Simulation summary

Cu<sub>3</sub>Pd in R-3m was studied in LDA, where its volume equals 11.7 Å^3/atom. Measurements on Cu3Pd (P4/mmm) find a volume of 12.50 Å³/atom (diffraction).
Cu<sub>3</sub>InO<sub>6</sub>Rh<sub>2</sub> in C2/m was studied in PET-OMAD-S (machine-learned potential), where its volume equals 12.2 Å^3/atom.